Calculated properties

PET-OMat-S (machine-learned potential) predicts that ordered Al0.75Ga0.25Sb in P-43m, No. 215 has a shear modulus (Hill average) of 29.21 GPa, a Young's modulus (Hill average) of 73.03 GPa, an energy of mixing from GaSb and AlSb in the F-43m structure of 1.721 meV/atom, a Poisson's ratio (Hill average) of 0.250, a Vickers hardness (empirical estimate) of 4.411 GPa and a longitudinal speed of sound in a polycrystal of 4.471 km/s.
SevenNet-l3i5 (machine-learned potential) gives Al2Cl5F in I4/mmm a shear modulus (Hill average) of 32.97 GPa, a Young's modulus (Hill average) of 82.78 GPa, a highest zone-centre vibration of the computed cell of 460.3 cm⁻¹, a Poisson's ratio (Hill average) of 0.256, a longitudinal speed of sound in a polycrystal of 6.699 km/s and a transverse speed of sound in a polycrystal of 3.839 km/s.
PBE predicts that LaO8Ta2Y in P2, No. 3 has a shear modulus (Hill average) of 58.86 GPa and a Young's modulus (Hill average) of 152.9 GPa.
SevenNet-l3i5 (machine-learned potential) gives TiNiSi4 in R-3m a shear modulus (Hill average) of 34.97 GPa, a Young's modulus (Hill average) of 95.20 GPa, an elastic constant C11 of 134.4 GPa, an elastic constant C12 of 98.04 GPa, an elastic constant C13 of 89.88 GPa and an elastic constant C33 of 225.8 GPa.
MACE-MPA-0 (machine-learned potential) predicts that Ge2HfO16Si2Sn3 in Pmm2, No. 25 has a shear modulus (Hill average) of 113.2 GPa, a Young's modulus (Hill average) of 287.7 GPa, a highest zone-centre vibration of the computed cell of 799.7 cm⁻¹ and an energy of mixing from Sn2SiGeO8 and Hf2SiGeO8 in the Immm structure of 1.887 meV/atom.
PET-OMat-S (machine-learned potential) gives B2Co2FeNi in Cm, No. 8 a shear modulus (Hill average) of 109.5 GPa, a Young's modulus (Hill average) of 287.4 GPa, a highest zone-centre vibration of the computed cell of 518.1 cm⁻¹ and an energy of mixing from Fe3NiB2 and Co3NiB2 in the Fmm2 structure of -1.127 meV/atom.
EAM (force field) predicts that Al in Fm-3m has a shear modulus (Hill average) of 29.43 GPa, a Young's modulus (Hill average) of 78.43 GPa, an elastic constant C11 of 112.7 GPa, an elastic constant C12 of 60.75 GPa, an elastic constant C44 of 32.00 GPa and a Poisson's ratio (Hill average) of 0.333. Experiment gives Al (Fm-3m) a shear modulus of 26.5 GPa (fcc, polycrystal), a Young's modulus of 70 GPa (bulk), a C11 of 105.6 GPa (single crystal, 298 K), a C12 of 62.2 GPa (fcc, single crystal, 298 K), a C44 of 28.4 GPa (fcc, single crystal, 298 K) and a Poisson's ratio of 0.33 (cast).
r²SCAN+rVV10 gives CuInSe2 in P-4m2 (remark: doubtful) a shear modulus (Hill average) of 21.11 GPa, a Young's modulus (Hill average) of 57.07 GPa, an elastic constant C11 of 101.6 GPa, an elastic constant C12 of 37.51 GPa, an elastic constant C13 of 54.67 GPa and an elastic constant C33 of 81.01 GPa. Experimentally, CuInSe2 (I-42d) has a shear modulus of 21.81 GPa (polycrystal, 295 K, from pulse-echo speeds of sound) and a Young's modulus of 58.94 GPa (polycrystal, 295 K, from pulse-echo speeds of sound).
PET-MAD-S 1.6 (machine-learned potential) gives Al6As2P3Sb in Pm, No. 6 a shear modulus (Hill average) of 40.48 GPa, a Young's modulus (Hill average) of 101.5 GPa, a highest zone-centre vibration of the computed cell of 422.3 cm⁻¹, an energy of mixing from Al2PAs and Al2PSb in the Pm structure of 13.30 meV/atom, a Poisson's ratio (Hill average) of 0.254 and a Vickers hardness (empirical estimate) of 6.112 GPa.
PET-MAD-S 1.6 (machine-learned potential) gives NbP in I41md a shear modulus (Hill average) of 98.55 GPa, a Young's modulus (Hill average) of 247.5 GPa, an elastic constant C11 of 292.1 GPa, an elastic constant C12 of 124.1 GPa, an elastic constant C13 of 113.9 GPa and an elastic constant C33 of 240.5 GPa. Measurements on it find a C11 of 350 GPa (tetragonal non-centrosymmetric, single crystal, 77 K, ultrasound pulse-echo) and a C33 of 270 GPa (tetragonal non-centrosymmetric, single crystal, 77 K, ultrasound pulse-echo).
PET-MAD-S 1.6 (machine-learned potential) gives AsHgK4P in R3m, No. 160 a shear modulus (Hill average) of 7.31 GPa, a Young's modulus (Hill average) of 19.21 GPa, a highest zone-centre vibration of the computed cell of 322.2 cm⁻¹, an energy of mixing from K4HgAs2 and K4HgP2 in the R-3m structure of 0.708 meV/atom, a Poisson's ratio (Hill average) of 0.313 and a longitudinal speed of sound in a polycrystal of 3.000 km/s.
PET-OMAD-S (machine-learned potential) predicts that C2NbSi in R3m, No. 160 has a shear modulus (Hill average) of 77.64 GPa, a Young's modulus (Hill average) of 205.8 GPa, an elastic constant C11 of 330.5 GPa, an elastic constant C12 of 103.3 GPa, an elastic constant C13 of 133.6 GPa and an elastic constant C33 of 373.5 GPa.
vdW-DF-cx gives F8SnTi in Cmmm, No. 65 a shear modulus (Hill average) of 39.68 GPa, a Young's modulus (Hill average) of 94.16 GPa, a highest zone-centre vibration of the computed cell of 710.4 cm⁻¹ and a Poisson's ratio (Hill average) of 0.186.
RPBE gives Ge3As4 in P-43m a shear modulus (Hill average) of 26.93 GPa, a Young's modulus (Hill average) of 66.74 GPa, an elastic constant C11 of 71.15 GPa, an elastic constant C12 of 28.31 GPa, an elastic constant C44 of 31.39 GPa and a Poisson's ratio (Hill average) of 0.239.
PET-OMat-S (machine-learned potential) predicts that Br5ClCs2Sn in I4mm, No. 107 has a shear modulus (Hill average) of 3.83 GPa, a Young's modulus (Hill average) of 9.90 GPa, a highest zone-centre vibration of the computed cell of 256.6 cm⁻¹, an energy of mixing from Cs2SnCl6 and Cs2SnBr6 in the Fm-3m structure of 1.619 meV/atom, a Poisson's ratio (Hill average) of 0.291 and a longitudinal speed of sound in a polycrystal of 1.834 km/s.
MACE-MPA-0 (machine-learned potential) gives CdCrTe2 in R3m a shear modulus (Hill average) of 8.76 GPa, a Young's modulus (Hill average) of 24.12 GPa, an elastic constant C11 of 54.75 GPa, an elastic constant C12 of 31.07 GPa, an elastic constant C13 of 21.82 GPa and an elastic constant C33 of 41.13 GPa.
SevenNet-l3i5 (machine-learned potential) predicts that GeP6Si2Zn3 in P31m, No. 157 has a shear modulus (Hill average) of 25.07 GPa, a Young's modulus (Hill average) of 66.02 GPa, an elastic constant C11 of 87.80 GPa, an elastic constant C12 of 45.83 GPa, an elastic constant C13 of 37.52 GPa and an elastic constant C33 of 127.4 GPa.
PBEsol predicts that Mg3S2Te in P31m has a shear modulus (Hill average) of 14.97 GPa, a Young's modulus (Hill average) of 40.70 GPa, an elastic constant C11 of 71.41 GPa, an elastic constant C12 of 41.28 GPa, an elastic constant C13 of 35.89 GPa and an elastic constant C33 of 67.09 GPa.
Stillinger-Weber (force field) predicts that Cd5S2SeTe2 in R3m has a shear modulus (Hill average) of 26.94 GPa, a Young's modulus (Hill average) of 68.40 GPa, an elastic constant C11 of 84.17 GPa, an elastic constant C12 of 30.77 GPa, an elastic constant C13 of 30.01 GPa and an elastic constant C33 of 95.90 GPa.
MACE-MPA-0 (machine-learned potential) gives GePdPtSi in Cm, No. 8 a shear modulus (Hill average) of 51.95 GPa, a Young's modulus (Hill average) of 139.3 GPa, a highest zone-centre vibration of the computed cell of 337.8 cm⁻¹ and an energy of mixing from Pd2GeSi and Pt2GeSi in the Cm structure of -11.89 meV/atom.
PET-MAD-S 1.6 (machine-learned potential) predicts that Cs2F5GaHLi in Cm, No. 8 has a shear modulus (Hill average) of 11.96 GPa, a Young's modulus (Hill average) of 31.13 GPa, a highest zone-centre vibration of the computed cell of 1685 cm⁻¹, an energy of mixing from Cs2LiGaF6 and Cs2LiGaH6 in the P-3m1 structure of -13.67 meV/atom, a Poisson's ratio (Hill average) of 0.301 and a longitudinal speed of sound in a polycrystal of 3.125 km/s.
MACE-MPA-0 (machine-learned potential) predicts that ordered PdSi0.5Ge0.5 in Pmc21, No. 26 has a shear modulus (Hill average) of 49.78 GPa, a Young's modulus (Hill average) of 131.6 GPa, a highest zone-centre vibration of the computed cell of 298.0 cm⁻¹, an energy of mixing from PdSi and PdGe in the Pnma structure of 14.11 meV/atom, a Poisson's ratio (Hill average) of 0.322 and a longitudinal speed of sound in a polycrystal of 4.758 km/s.
MACE-MPA-0 (machine-learned potential) gives ordered NiGe0.5Si0.5 in P21/m, No. 11 a shear modulus (Hill average) of 65.97 GPa and a Young's modulus (Hill average) of 172.6 GPa.
PET-OMat-S (machine-learned potential) gives Cd3Mn2O6Zn in Cm, No. 8 a shear modulus (Hill average) of 24.02 GPa, a Young's modulus (Hill average) of 66.70 GPa, a highest zone-centre vibration of the computed cell of 488.5 cm⁻¹, an energy of mixing from CdZnO2 and CdMnO2 in the Cm structure of 2.628 meV/atom, a Poisson's ratio (Hill average) of 0.388 and a longitudinal speed of sound in a polycrystal of 4.878 km/s.
MACE-MPA-0 (machine-learned potential) predicts that Al2NP in R3m, No. 160 has a shear modulus (Hill average) of 53.11 GPa, a Young's modulus (Hill average) of 137.8 GPa, an elastic constant C11 of 174.6 GPa, an elastic constant C12 of 76.64 GPa, an elastic constant C13 of 67.12 GPa and an elastic constant C33 of 262.1 GPa.
SevenNet-0 (machine-learned potential) predicts that Fe4Ni in Fmmm, No. 69 has a shear modulus (Hill average) of 51.27 GPa, a Young's modulus (Hill average) of 123.5 GPa, a Poisson's ratio (Hill average) of 0.204, a longitudinal speed of sound in a polycrystal of 4.094 km/s, a transverse speed of sound in a polycrystal of 2.495 km/s and an elastic Debye temperature of 364.8 K.
PET-OMat-S (machine-learned potential) gives ordered Hf0.5Zr0.5N in P4/mmm, No. 123 a shear modulus (Hill average) of 131.7 GPa, a Young's modulus (Hill average) of 335.5 GPa, an energy of mixing from HfN and ZrN in the Fm-3m structure of 1.497 meV/atom, a Poisson's ratio (Hill average) of 0.274, a longitudinal speed of sound in a polycrystal of 6.375 km/s and a transverse speed of sound in a polycrystal of 3.559 km/s.
SevenNet-l3i5 (machine-learned potential) predicts that Ca2NbO6Ti in P4/mmm, No. 123 has a shear modulus (Hill average) of 72.84 GPa, a Young's modulus (Hill average) of 191.8 GPa, an elastic constant C11 of 265.8 GPa, an elastic constant C12 of 159.3 GPa, an elastic constant C13 of 96.38 GPa and an elastic constant C33 of 331.1 GPa.
AM05 gives 3C-CSi in F-43m, No. 216 a shear modulus (Hill average) of 187.1 GPa, a Young's modulus (Hill average) of 437.9 GPa, an energy of mixing from Si and C in the Fd-3m structure of -260.8 meV/atom, a Poisson's ratio (Hill average) of 0.170, a longitudinal speed of sound in a polycrystal of 12.09 km/s and a transverse speed of sound in a polycrystal of 7.620 km/s. Measurements on it find a shear modulus of 192 GPa (zinc blende (3C, beta), quoted earlier experiment), a Young's modulus of 480 GPa (β (3C), single crystal, whiskers, along whisker axis), a Poisson's ratio of 0.16 (β, cubic, polycrystal, chemical vapor deposited) and a longitudinal speed of sound of 11.2 km/s (cubic). Measurements on CSi (phase not stated) find a transverse speed of sound of 7.2 km/s (ceramic, armour-grade tile, density 3.155 g/cm3, ultrasonic).
PET-OMAD-S (machine-learned potential) gives C2MoSi in P63mc, No. 186 a shear modulus (Hill average) of 75.70 GPa, a Young's modulus (Hill average) of 202.9 GPa, an elastic constant C11 of 318.1 GPa, an elastic constant C12 of 139.3 GPa, an elastic constant C13 of 142.8 GPa and an elastic constant C33 of 436.3 GPa.
PET-OMat-S+D3(BJ) (machine-learned potential) predicts that Hf3SSe5 in Cm has a shear modulus (Hill average) of 28.11 GPa and a Young's modulus (Hill average) of 68.06 GPa.
MACE-MPA-0 (machine-learned potential) predicts that Al3InGa4O12 in P-3m1 has a shear modulus (Hill average) of 75.43 GPa, a Young's modulus (Hill average) of 199.2 GPa, a highest zone-centre vibration of the computed cell of 689.0 cm⁻¹, a Poisson's ratio (Hill average) of 0.320, a longitudinal speed of sound in a polycrystal of 7.378 km/s and a transverse speed of sound in a polycrystal of 3.792 km/s.